## Ti₂Co₃Al (Cmmm, #65), (100) facet, d_slab = 4.1 Å
PBEsol+DMFT results
maximum PM-phase persistent d-shell moment: 0.282 Bohr magnetons
maximum equal-time d-shell moment: 1.626 Bohr magnetons
quasiparticle mass enhancement: 1.387

## RbMgMnCl₆ (C2, #5), (100) facet, d_slab = 13.0 Å
r2SCAN results
surface energy per unit area: 0.17 J/m^2

## Pd₈AuSn₂ (C2/m, #12), (110) facet, d_slab = 7.8 Å
r2SCAN results
surface energy per unit area: 1.44 J/m^2

## Ge₂Sb₂SeTe₄ (Cm, #8)
HSE06 results
remark: doubtful
theoretical widest DOS gap near the Fermi level EF: 0.254 eV
theoretical energy gap between occupied and unoccupied states: 0.254 eV
observed: Ge2Sb2SeTe4 (alloy, R-3m): band gap 0.59 eV (film, FTIR reflectance and ellipsometry)

## FeCoNi2 (P-3m1), (10-10) surface, 8.5 Å film
HISS results
magnetization M: 1.67 μB per atom

## Nb2Mo2S3Se5 (Cm), sheet, 1 layer
HSE06+D3(BJ) results
remark: doubtful
ionization energy: 6.10 eV

## SiGeC₄N₈ (P-43m, #215)
GW (G0W0@r2SCAN) results
remark: doubtful: the step to a band edge, which was taken from another method's bands, may not hold here
theoretical bandgap: 6.73 eV

## Al₇P₂As₅ (Cm, #8), V_As⁰ center (site 4 of 5), 42-atom simulation cell, with respect to the elemental phases
SevenNet-l3i5+D3(BJ) (machine-learned potential) results
defect formation energy: 3.52 eV

## magnesium orthosilicate (P-3m1, #164), Fe_Si center, 1 out of 6
PBEsol+U results
total magnetization of the cell: 4 Bohr magnetons
largest local spin magnetic moment μ_spin: 3.631 Bohr magnetons

## SrAgCu (I-4m2, #119)
PBEsol results
softest optical mode frequency at q = 0 (negative if unstable): 69.48 cm-1

## ZrTa₇Co₂Ni₂ (Cmm2, #35)
MACE-MPA-0 (machine-learned potential) results
atomic volume: 16.0 Å3/atom

## PdAl2 (Fm-3m), Ca substituting for Pd, 5% Ca
PBEsol results
density of states within about 0.4 eV of the Fermi energy: 0.352 states/eV per atom

## Al3B4N6As (R3m), P substituting for N (site 1 of 6), 16.7% P
r2SCAN results
lattice parameter a: 3.033 Å
unit-cell edge length c: 52.01 Å
average nearest-neighbor distance at the doped site: 1.907 Å
lattice volume change on a per-atom basis: 10.10 %

## Zr₃GeN₂ (P6₃/mmc, #194), Nb_Zr center (3-fold site), 1 out of 18
HSE06 results
density of states within about 0.4 eV of the Fermi energy: 0.284 states/eV per atom

## Mg5STe2Se2 (Cm)
evGW0@r2SCAN results
theoretical bandgap: 3.66 eV

## Ba₂LaTaO₆ (R-3, #148), S_O center, 1 out of 18
r2SCAN+D3(BJ)-ATM results
substitution energy E_sub: 2.66 eV